Simulation summary

Q: What does MS2 give for alpha-Dy?
A: The isotropic shear modulus is 26.6 GPa, the isotropic modulus of elasticity E is 65.6 GPa, the Poisson coefficient ν in the isotropic approximation is 0.236, the single-crystal elastic constant C11 is 72.2 GPa, the single-crystal elastic constant C12 is 18.9 GPa and the single-crystal elastic constant C13 is 26.5 GPa.
In the lab, Dy (P63/mmc) shows a shear modulus of 25.5 GPa (hcp), a Young's modulus of 61.4 GPa (CRC handbook value), a Poisson's ratio of 0.238 (hcp), a C11 of 77.5 GPa (hexagonal, single crystal, 4.2 K), a C12 of 26.16 GPa (α, hcp, single crystal, 298 K, adiabatic) and a C13 of 21.8 GPa (hexagonal, single crystal, 298 K).

Task: estimate the r²SCAN result for fluorite-type SrCl2 (Fm-3m).
Answer: bulk modulus 38 GPa
In experiments on it, the bulk modulus is 36.81 GPa (fluorite, 298 K, adiabatic, from single-crystal constants, Brillouin scattering elastic constants).

Task: estimate the rVV10 result for Ca3Fe2Si3O12 (Ia-3d).
Answer: lattice constant a 12.184 angstrom
When Ca3Fe2Si3O12 (Ia-3d) is measured, a = 12.048 Å (garnet, 298 K, X-ray diffraction).

Task: estimate the BEEF-vdW result for RbSn2Br5 (I4/mcm).
Answer: V/N 36.6 Å^3/atom

Q: What does HSEsol give for BeAlSiO4(OH) (P21/c)?
A: The single-crystal elastic constant C33 is 331 GPa, the single-crystal elastic constant C44 is 109 GPa and the single-crystal elastic constant C66 is 84.2 GPa.

Q: What does r2SCAN+D3 give for BeAl2O4 (Pnma)?
A: The calculated Eg (direct) is 7.47 eV.
When BeAl2O4 (Pnma) is measured, the band gap is 9.0 eV (single crystal, 300 K, estimate from VUV reflection and luminescence excitation spectra).

Q: What does HSE06, corrected for spin-orbit coupling give for half-Heusler NbFeSb?
A: The calculated bandgap is 1.25 eV.
As measured, it has a band gap of 0.41 eV (room-temperature FTIR reflectance).

Q: What does optB86b-vdW give for skutterudite LaRu4P12?
A: The V/N is 15.6 Å^3/atom.

Task: estimate the G0W0@r2SCAN with spin-orbit coupling result for VMoO5 (P4/n) (at the r2SCAN+U+rVV10 geometry).
Answer: calculated bandgap 2.31 eV
Experiment gives it an optical gap of 0.9 eV (direct allowed plot, lower of two edges, photoacoustic spectroscopy).

Task: estimate the HSE result for IrS2 (Pnma).
Answer: calculated bandgap 1.38 eV
In the lab, it shows an optical gap of 0.9 eV (298 K).

Q: What does SCAN give for rock-salt VO (Fm-3m) (remark: in its own antiferromagnetic order)?
A: The net spin moment is 0.00 μB per atom.

Q: What does r2SCAN, at 300 K with vibrations give for antifluorite Be2B?
A: The V/N is 8.1 Å^3/atom.
As measured, Be2B (Fm-3m) has a volume of 8.49 Å³/atom (diffraction).

Q: What does r2SCANh give for BaTi5O11 (P21/c) (remark: of the electrons alone, at long wavelengths)?
A: The refractive index is 2.25 and the birefringence Δn is 0.0667.

Q: What does RPBE give for karelianite (V2O3) (remark: in its own antiferromagnetic order)?
A: The net spin moment is 0.00 μB per atom.

Task: estimate the r²SCAN result for rock-salt TiC (Fm-3m).
Answer: single-crystal elastic constant C33 530 GPa, single-crystal elastic constant C44 188 GPa and single-crystal elastic constant C66 188 GPa
In the lab, it shows a C44 of 178.8 GPa.

Q: What does HSEsol give for EuCdGeS4 (Ama2)?
A: The V/N is 23.5 Å^3/atom.

Task: estimate the rev-vdW-DF2 result for matlockite-type SrClF.
Answer: bulk modulus 54 GPa
As measured, it has a bulk modulus of 61 GPa.

Task: estimate the r2SCAN+D3 result for Cs2HfF6 (P-3m1).
Answer: V/N 19.2 Å^3/atom
Experimentally, Cs2HfF6 (P-3m1) has a volume of 19.65 Å³/atom (diffraction).

Q: What does r²SCAN give for geikielite (MgTiO3) (R-3)?
A: The single-crystal elastic constant C33 is 287 GPa, the single-crystal elastic constant C44 is 87.2 GPa and the single-crystal elastic constant C66 is 101 GPa.

Q: What does HSE give for Sr2CuO2Cl2 (I4/mmm) (at the r2SCAN+U geometry) (remark: on the structure from r²SCAN+U)?
A: The high-frequency dielectric constant ε∞ is 3.74.
Experimentally, Sr2CuO2Cl2 (I4/mmm) has an electronic permittivity of 3.8 (quoted experimental value).

Q: What does optB86b-vdW give for MnTiO3-I (remark: without LO-TO splitting)?
A: The highest optical phonon frequency at Γ is 630 cm⁻¹.
Experimentally, it has a highest zone-centre phonon of 684 cm⁻¹ (ilmenite, ceramic, 300 K, Raman spectroscopy).

Task: estimate the r²SCAN result for trirutile CoSb2O6.
Answer: lattice constant a 4.662 angstrom and cell parameter along the c axis 9.328 angstrom
In experiments on it, a = 4.649, c = 9.276 Å (powder, neutron diffraction).

Q: What does revPBE+D3, Reuss's bound, as under hydrostatic pressure give for magnesite (MgCO3)?
A: The bulk modulus is 100 GPa.
When it is measured, the bulk modulus is 117 GPa (magnesite, single crystal, high-pressure single-crystal XRD).

Task: estimate the r2SCANh result for ZnAs2 (P21/c) (on the r2SCAN structure).
Answer: calculated bandgap 0.95 eV
Experiment gives it a band gap of 0.9 eV (298 K).

Q: What does PBE0 give for ThOTe (P4/nmm) (r2SCAN-optimized structure) (remark: it relaxed far from the starting structure)?
A: The calculated bandgap is 2.07 eV.
In the lab, ThOTe (P4/nmm) shows an optical gap of 1.45 eV (at an unstated temperature, by optical absorption, on a single crystal).

Task: estimate the HSEsol result for cubic BaF2 (Fm-3m).
Answer: V/N 19.2 Å^3/atom
Experiment gives it a volume of 19.86 Å³/atom (diffraction).

Q: What does revPBE give for rutile-type MnF2?
A: The spin moment of manganese is 4.22 Bohr magnetons.
As measured, it has an ordered moment of 5 μB (rutile, for Mn).

Q: What does HSE06+D3 give for Sr2SnS3F2 (Pnma)?
A: The calculated Eg (direct) is 3.28 eV.

Q: What does DFT-LDA give for corundum-type Ti2O3 (R-3c)?
A: The net spin moment is 0.00 μB per atom.

Task: estimate the BEEF-vdW result for KPb2Cl5 (P21/c).
Answer: formation energy -1.55 eV atom⁻¹

Task: estimate the DFT-LDA result for Er2CdS4 (Fd-3m).
Answer: formation energy -1.72 eV atom⁻¹

Q: What does rev-vdW-DF2 give for CeTe3 (Cmcm)?
A: The formation energy is -0.99 eV atom⁻¹.